DFT results

## V3SeCl7 (P6_3mc, hexagonal)
r2SCAN results
E_f: -1.5 eV per atom

## BaZrTeO6 (P312, trigonal)
r2SCAN results
net magnetic moment μ: 0.0 μB per atom

## Ag2SnCl6 (R-3, rhombohedral)
HSE06 results
calculated band-gap energy: 3.2 eV

## AgHf8Ti15O48 (Cm, monoclinic)
r2SCAN results
E_f: -3.3 eV per atom

## Ni8Ir (I4/mmm, tetragonal)
r2SCAN results
net magnetic moment μ: 0.8 μB per atom

## TiAl3-type TaPd3
r2SCAN results
E_f: -0.5 eV per atom
measured: formation enthalpy = -144.4 kJ/mol (direct synthesis calorimetry at 1473 K)

## BaBe(AsO4)F (Cc, monoclinic)
r2SCAN's harmonic phonons results
zero-point renormalization of the band gap at fixed lattice parameters (r2SCAN phonons): -825 meV
band gap renormalization at 300 K (fixed lattice, r2SCAN phonons): -1221 meV

## Li2FeW2O8 (P-1, triclinic)
r2SCAN+rVV10 results
compression modulus: 119 GPa

## YVB4 (Pbam, orthorhombic), (041)-oriented surface
r2SCAN+rVV10 results
workfunction: 4.0 eV

## diamond-cubic germanium, (211)-oriented surface
r2SCAN results
surface formation energy: 1.2 J/m^2
measured: Ge (Fd-3m): surface energy = 1.06 J/m² ({111} implied)

## Cu8Cd3Sn4NbTe8Se8 (Cm)
r2SCAN+rVV10 results
E_f: -0.3 eV per atom

## AgGe2Te3 (Immm, orthorhombic)
r2SCAN+rVV10 results
mass per unit volume: 6.99 g/cc
energy above the convex hull of competing phases: 24 meV/atom
cohesion energy: 3.18 eV per atom
density of states at the Fermi level: 0.41 per eV per atom

## La2Bi (I4/mmm)
r2SCAN+rVV10 results
mass per unit volume: 7.96 g/cc
energy above the convex hull of competing phases: -32 meV/atom
cohesion energy: 4.60 eV per atom
density of states at the Fermi level: 0.79 per eV per atom

## VFe4 (Fmmm), (001) surface
r2SCAN results
surface formation energy: 2.5 J/m^2

## La2GaTe (Cmcm, orthorhombic), neutral Te vacancy defect (VTe), Te-rich limit
r2SCAN+rVV10 results
defect formation energy: 4.4 eV

## In2Bi (P6_3/mmc, hexagonal), (21-30)-oriented surface
RPBE results
surface formation energy: 0.2 J/m^2

## Tl2CdSnTe4 (I-42m, tetragonal)
HSE06 results
calculated band-gap energy: 0.8 eV

## SrPr2O4 (Pnma, orthorhombic)
HSE06 results
remark: 4f levels left out
calculated band-gap energy: 4.7 eV

## Sr5Bi3O (Pnma, orthorhombic)
r2SCAN results
mass per unit volume: 5.73 g/cc
energy above the convex hull of competing phases: 49 meV/atom
cohesion energy: 3.58 eV per atom
density of states at the Fermi level: 0.70 per eV per atom

## HfNbC (Pnma)
r2SCAN results
elongation of the Wulff shape: 1.04
flatness of the equilibrium crystal shape: 1.115
largest {hkl} Wulff area fraction: 34 %
mean specific surface energy of the Wulff polyhedron: 2.55 J/m^2
energy of formation for a particle 5 nanometres in size: -0.335 eV per atom
sphericity of the Wulff shape: 0.95

## CuScSeS (P3m1, trigonal)
r2SCAN+rVV10 results
E_f: -1.4 eV per atom

## Bi3SbTe6 (R3m, rhombohedral), (10-17)-oriented surface
r2SCAN+D4 results
surface formation energy: 0.4 J/m^2

## SrZn2As2 (P-3m1, trigonal)
an optimally tuned hybrid with spin-orbit coupling results
calculated band-gap energy: 1.1 eV

## FeNb3Se6 (P6_322, hexagonal), (0001)-oriented surface
r2SCAN results
workfunction: 4.3 eV

## Li5Mn2Fe3O10 (P-1, triclinic)
r2SCAN+U results
compression modulus: 126 GPa

## SrV8O18 (P2/c, monoclinic)
r2SCAN+U results
E_f: -2.5 eV per atom

## Sc2GeSe4 (Fd-3m, cubic)
r2SCAN+rVV10 results
V/N: 26 Å³/atom

## Cs2SiSe4 (C2/m, monoclinic)
HSE06 results
calculated band-gap energy: 2.9 eV

## VSi2O6 (C2/c, monoclinic)
HSE06 results
remark: the magnetic order is undecided
net magnetic moment μ: 0.0 μB per atom

## CuAu-ordered silver indium disulfide
r2SCAN+rVV10 results
V/N: 24 Å³/atom
measured: AgInS2 (R-3m): volume = 19.76 Å³/atom (diffraction)

## Y2O2(O2) (C2/m, monoclinic)
HSE06 results
V/N: 13 Å³/atom
measured: Y2O2(O2) (P21/c): volume = 17.16 Å³/atom (diffraction)

## chalcopyrite MgSnP2
HSE06+D3 results
V/N: 24 Å³/atom